DFT results

When Pt2NiPdGe2Si2 [Pm] is calculated with GGA-PBEsol, the volume is 15 Å³/atom.
We ran GGA-PBE on Ta2S5 [I4/mmm] and found that its density of states within about 0.2 eV of the Fermi level is 0.435 states/eV per atom and its energy relative to the Pmm2 structure is 88.94 meV/atom.
We ran SevenNet-0 (machine-learned potential) on Sc2In2YN5 [Imm2] and found that its bulk modulus is 174 GPa.
We ran GGA-PBEsol on ilmenite-type zinc tin trioxide [R-3] (at 4.5 GPa) and found that its lattice constant a is 5.269 Å, its lattice constant c is 13.82 Å, its density is 6.957 g/cm³, its mean distance to the nearest neighbour is 2.013 Å and its mean distance from the Sn site to its 6 nearest neighbours is 2.071 Å. Measurements on ZnSnO3 (R-3) at ambient pressure find a = 5.284, c = 14.091 Å (powder, X-ray diffraction).
We ran PBE+U on Ba2SrNi2O5 [Immm] and found that its net moment is 0.0 μB/atom.
When titanium orthosilicate [Cmmm] (-1.5% uniaxial deformation along [100]) is calculated with GGA-PBE, the calculated band gap is 1.1 eV.
We ran GGA-PBE on TaW6Mo [P2/m] and found that its volume is 16 Å³/atom.
When InGa2N3 [P63mc] (-0.5% biaxial strain in the (0001) plane) is calculated with PET-MAD-S 1.6 (machine-learned potential), the energy relative to the unstrained cell is 0.725 meV/atom and the mean in-plane stress, positive in tension is -1.808 GPa.
We ran SevenNet-0 (machine-learned potential) on Ta2CN [P-6m2] (remark: without LO-TO splitting) and found that its top optical phonon is 603 cm-1.
When Ti4MoN5 [R-3m] is calculated with PW91, the calculated band gap is 0.0 eV.
We ran GGA-PBEsol on FeAlF5 [Immm] (+0.75% uniaxial strain along [010]) and found that its lattice constant a is 3.581 Å, its lattice constant b is 6.246 Å, its lattice constant c is 7.484 Å, its density is 3.528 g/cm³, its mean distance to the nearest neighbour is 1.830 Å and its shortest distance from Fe to its first shell of neighbours is 1.932 Å. When FeAlF5 (Immm) is measured, a = 3.557, b = 6.203, c = 7.429 Å (diffraction, on the paper's own axes).
When caesium triiodide [I4/mmm] is calculated with vdW-DF, the energy of formation is -1.2 eV/atom. In experiments on CsI3 (orthorhombic, Pnma), the formation enthalpy is -361 kJ/mol.
When W2CAl [R-3m] is calculated with r2SCAN meta-GGA, the energy of formation is 0.0 eV/atom.
We ran GGA-PBE on Ge2BiGa3Se8 [C222] and found that its density is 5.801 g/cm³, its mean distance to the nearest neighbour is 2.583 Å, its lattice constant a is 7.979 Å, its lattice constant b is 10.74 Å, its lattice constant c is 7.983 Å and its mean distance from the Ga site to its 6 nearest neighbours is 2.711 Å.
We ran GGA-PBEsol on ordered Sn0.125Ge0.875 [P3m1] (-1.5% isotropic strain within the (0001) plane) and found that its calculated band gap is 0.0 eV. In the lab, Sn0.125Ge0.875 (alloy, Fd-3m) shows a band gap of 0.44 eV (film, 295 K, micro-photoluminescence peak of the direct band-edge emission).
When 2H-Si0.5Ge0.5 (+1.6% isotropic strain within the (10-10) plane) is calculated with GW (G0W0 from PBE) (remark: doubtful: the step to a band edge, which was taken from another method's bands, may not hold here), the calculated smallest direct gap is 0.968 eV.
We ran SCAN on Ba2ZrSnO6 [P4/mmm] (P4/mmm ordered phase, 67% dissimilar pairs) (remark: doubtful: it includes the strain energy of another functional's geometry) and found that its energy relative to the I4/m order is 7.620 meV/atom.
When KLi2BN2 [I4/mmm] (+1% biaxial strain in the (110) plane) is calculated with HSE06@PBE, the calculated band gap is 4.7 eV.
We ran r2SCAN meta-GGA on Ba4Cr6WO16 [Fmm2] and found that its net moment is 0.0 μB/atom.
When Au2Sb [Fd-3m] is calculated with GGA-PBEsol, the density of states within about 0.2 eV of the Fermi level is 0.271 states/eV per atom.
When a nanosheet of ordered Hg0.5Zn0.5Cl2 is calculated with LAK, the calculated smallest direct gap is 3.351 eV.
When SnPtSe4 [P-3m1] is calculated with PBE+D3(BJ), the density is 7.730 g/cm³, the mean distance to the nearest neighbour is 2.630 Å, the lattice constant a is 3.811 Å, the lattice constant c is 10.75 Å and the mean distance from the Sn site to its 6 nearest neighbours is 2.726 Å.
When CuGaW2O8 [P2] is calculated with RPBE, the volume is 12 Å³/atom.
We ran GGA-PBE on ordered Ge0.5Si0.5O2 [C2] (+2.4% strain along [100], no Poisson relaxation) and found that its mean electron mass is 0.66 m_e.
When KScHf2O6 [Amm2] is calculated with PBE0, the calculated smallest direct gap is 6.258 eV.
When ScInN2 [R-3m] (+3% uniaxial strain along [0001]) is calculated with PET-MAD-S 1.6 (machine-learned potential), the energy relative to the unstrained cell is 11.86 meV/atom and the uniaxial stress, positive in tension is 10.56 GPa.
We ran SCAN on a nanosheet of indium(II) sulfide (in the unit cell of InSe) and found that its calculated smallest direct gap is 1.602 eV.
When AuGaTe2 [P3m1] (-1% isotropic strain within the (0001) plane) is calculated with DFT-LDA, the density of states within about 0.2 eV of the Fermi level is 0.382 states/eV per atom, the energy relative to the unstrained cell is 1.715 meV/atom and the mean in-plane stress, positive in tension is -0.869 GPa.
When TiReFeIr [P4mm] (in the unit cell of TiReFeCo) is calculated with TPSS, the density of states within about 0.2 eV of the Fermi level is 0.824 states/eV per atom, the mean Fermi velocity is 2.769 10⁵ m/s, the spin polarisation near the Fermi level is -21.17 % and the largest spin moment on one atom is 1.566 μB.
When ordered TiSi0.5Sn0.5 [P-6m2] is calculated with GGA-PBEsol, the density of states within about 0.2 eV of the Fermi level is 0.813 states/eV per atom and the mean Fermi velocity is 3.988 10⁵ m/s.
When CsFeS2 [Immm] (-1.5% biaxial strain in the (001) plane) is calculated with SevenNet-0 (machine-learned potential), the energy relative to the unstrained cell is 1.504 meV/atom and the mean in-plane stress, positive in tension is -0.559 GPa.
When ordered Sn0.5Ge0.5Se [Pmc21] (+2% strain along [100], no Poisson relaxation) is calculated with GLLB-SC, the mean electron mass is 0.36 m_e.